According to PET-MAD-S 1.6 (machine-learned potential), orthorhombic AuScSn₂O₆ (gold scandium tin oxide) in No. 25 (at a pressure of 5 GPa) has a volume of 12.7 Å³ per atom. According to CHGNet 0.3.0 (machine-learned potential), Y3TaO7 in C2221 (+1% uniaxial strain along [010]) has a volume of 13.8 Å³ per atom. Experiment gives unstrained Y3TaO7 (C2221) a volume of 13.17 Å³/atom (diffraction). According to DFT-PBE, cubic PbCaFeBiO₆ in No. 216 has a volume of 13.8 Å³ per atom. At the DFT-PBE level, tetragonal Pb₂AlTaO₆ (lead aluminum tantalum oxide) in No. 123 (-0.5% isotropic strain within the (001) plane) shows a volume of 12.5 Å³ per atom. According to AM05, tetragonal Sr₂ZrRuO₆ (strontium zirconium ruthenium oxide) in No. 123 (remark: not the ground state) has a volume of 13.1 Å³ per atom. At the DFT-PBEsol level, Ta2Mo2TiC5 in I4/mmm shows a volume of 10.4 Å³ per atom. According to GFN1-xTB (tight binding), orthorhombic Ga₅AlP₆ (gallium aluminum phosphide) in No. 21 (+2.4% isotropic strain within the (001) plane) has a volume of 22.8 Å³ per atom. At the PET-MAD-S 1.6 (machine-learned potential) level, rocksalt GaAs in No. 225 shows a volume of 18.9 Å³ per atom. Experiment gives GaAs (F-43m) a volume of 22.59 Å³/atom (diffraction). At the GFN1-xTB (tight binding) level, trigonal ordered Si₀.₅Ge₀.₂₅Sn₀.₂₅ in No. 156 (-3% isotropic strain within the (0001) plane) shows a volume of 24.0 Å³ per atom. At the DFT-PBE level, rhombohedral KNbO₃ shows a volume of 13.4 Å³ per atom. In experiments on KNbO3 (P4mm), the volume is 12.98 Å³/atom (diffraction). According to GFN1-xTB (tight binding), trigonal ordered Ge₀.₃₇₅Si₀.₆₂₅ in No. 156 has a volume of 22.9 Å³ per atom. At the MACE-MPA-0 (machine-learned potential) level, Ga2AlPAs2 in P3m1 (-2.4% uniaxial strain along [0001]) shows a volume of 22.3 Å³ per atom. According to MACE-MPA-0 (machine-learned potential), ZrTiN2 in P4/mmm (-0.5% uniaxial strain along [001]) has a volume of 11.1 Å³ per atom. According to DFT-PBEsol, orthorhombic In₂Ga₂SeTe₃ in No. 25 (at a pressure of 4.5 GPa) has a volume of 24.1 Å³ per atom. At the MACE-MPA-0 (machine-learned potential) level, YScIn2N4 in R-3m (-3% uniaxial strain along [11-20]) shows a volume of 12.9 Å³ per atom. According to SevenNet-0 (machine-learned potential), rhombohedral ordered Ta₀.₅Nb₀.₅C in No. 166 has a volume of 11.3 Å³ per atom. At the DFT-PBE level, orthorhombic Rb₂Pd₃S₄ (rubidium palladium sulfide) in No. 70 shows a volume of 26.0 Å³ per atom. According to DFT-PBEsol, monoclinic SnSi₂Ge₃ in No. 8 (Cm ordering, 44% unlike pairs) has a volume of 23.6 Å³ per atom. According to DFT-r2SCAN, trigonal InBNSb in No. 156 has a volume of 17.4 Å³ per atom. According to MACE-MPA-0+D3(BJ) (machine-learned potential), orthorhombic Sb₂Se₃ in No. 62 (-1.5% axial strain in the [010] direction) has a volume of 27.3 Å³ per atom. When unstrained Sb2Se3 (Pnma) is measured, the volume is 27.09 Å³/atom (diffraction). According to LAK, L12 Ni₃Fe in No. 221 (+1% isotropic strain within the (001) plane) has a volume of 11.6 Å³ per atom. In experiments on unstrained Ni3Fe (Pm-3m), the volume is 11.14 Å³/atom (diffraction). According to DFT-PBE, orthorhombic CoNiGeSi in No. 31 (-2.25% axial strain in the [100] direction) has a volume of 12.6 Å³ per atom. According to SevenNet-0 (machine-learned potential), Zn4Sb2S in P4/mmm has a volume of 23.3 Å³ per atom. At the DFT-PBEsol level, TeMoO6 in P6/mmm shows a volume of 14.7 Å³ per atom. At the PBE+D3(BJ) level, monoclinic As₂Se₃ in No. 14 shows a volume of 24.1 Å³ per atom. Experiment gives As2Se3 (P21/c) a volume of 25.62 Å³/atom (diffraction). According to rev-vdW-DF2, monoclinic WGeSiO₆ in No. 3 has a volume of 16.9 Å³ per atom. According to SevenNet-l3i5 (machine-learned potential), orthorhombic InCuO (indium copper oxide) in No. 67 (at a pressure of 6 GPa) (remark: doubtful: it relaxed to a cell whose proportions differ from the given one's by over 8%) has a volume of 14.1 Å³ per atom. At the DFT-PBEsol level, monoclinic In₃Ag₅O₄ (indium silver oxide) in No. 8 (at a pressure of 10 GPa) shows a volume of 15.9 Å³ per atom. According to DFT-r2SCAN, monoclinic ordered Zr₀.₅Ti₀.₅O₂ in No. 11 (at a pressure of 6 GPa) has a volume of 10.6 Å³ per atom. According to r2SCAN+rVV10, Pb3TiZr2O9 in Cmmm (at 3 GPa) has a volume of 13.3 Å³ per atom. According to DFT-PBE, monoclinic NbVO₅ (niobium vanadium oxide) in No. 9 has a volume of 11.7 Å³ per atom. According to PET-OMAD-S (machine-learned potential), Ge (at a pressure of 1.5 GPa) has a volume of 22.3 Å³ per atom. In experiments on Ge (Fd-3m) at ambient pressure, the volume is 22.63 Å³/atom (298 K, diffraction).